With PBE, we obtain for a V_Hf^0 center in a sheet of HfS2 (36-atom host supercell) (remark: doubtful: the moment doesn't fit the electron count, so bands are partly filled on this k-mesh) a net μ_spin per cell of 3 μ_B and a maximum local spin moment of 0.278 μ_B.
With PBEsol, we obtain for a C49-TiSi2(0 0 1) slab (3.6-Å-thick slab) a workfunction of 4.39 eV. As measured, TiSi2 (Fddd) has a work function of 4 eV.
Calculations on a V_Hf^0 center in Hf2S (P63/mmc) (24-atom host supercell) with PW91 yield an electronic density of states near the Fermi level (within about 0.4 eV) of 0.508 states/eV per atom.
With PBEsol, we obtain for CeCuSb2 (P4/nmm) a formation energy of -0.66 eV atom⁻¹.
With HSEsol, we obtain for the (11-20) surface of 2H-CuGaO2 (P63/mmc) (4.5 Å film) an E_vac − E_VBM of 5.64 eV.
Calculations on Bi substituting for Te (next to 3 W) in WMoSe2Te2 (P3m1) (1 in 8) with PBE+D3(BJ) yield a length of lattice vector a of 3.384 Å, a lattice constant c of 13.27 Å, a ⟨d⟩ from the doped site to its 3 NNs of 2.876 Å and a volume change per atom of -0.038 %.
With PBEsol, we obtain for a HfPdAl(1 1 0) slab (F-43m) (8.7-Å-thick slab) a γ_surf of 1.69 J/m².
Calculations on a sheet of PtSnMoSe6 (R3) (1 layer) with rev-vdW-DF2 (remark: doubtful) yield a CBM depth below vacuum of 4.98 eV.
Calculations on cristobalite-type AlPO4 (I-4) with MACE-MPA-0 (machine-learned potential) yield an atomic volume of 16.4 Å³/atom. Measurements on AlPO4 (P3221) find a volume of 12.88 Å³/atom (298 K, diffraction).
Calculations on a wurtzite CdS(11-20) slab (8.3-Å-thick slab) with HSE06@PBE yield a CBM depth below vacuum of 3.98 eV. Experimentally, CdS (P63mc) has an electron affinity of 4.8 eV (single crystal, photoemission).
Calculations on TaCo2Ag (P4/mmm) with PBE yield a bulk modulus B0 of 205 GPa.
Calculations on Ga2Al2Se3S (P3m1) with PBE+D3(BJ) yield a length of lattice vector a of 3.705 Å and a lattice constant c of 31.93 Å.
Calculations on the (0001) surface of hcp Ru (P63/mmc) (17.2 Å film) with PBEsol yield an electronic density of states near the Fermi level (within about 0.2 eV) of 0.953 states/eV per atom.
With r2SCAN, we obtain for GaBP2 (Pmc21) a harmonic average of the effective mass of holes over crystal directions of 0.318 m0, an arithmetic mean of the Voigt and Reuss shear moduli of 92.51 GPa and an E_Hill of 220.1 GPa.
Calculations on GeSiO4 (C2221) with HSE06@PBE yield a calculated largest gap near EF of 5.944 eV and a calculated highest occupied to lowest unoccupied eigenvalue gap of 5.944 eV.
With PBE, we obtain for the (010) surface of SnSi2Ge3 (Imm2) (6.1 Å film, hydrogen-capped) a calculated electronic band gap of 1.00 eV.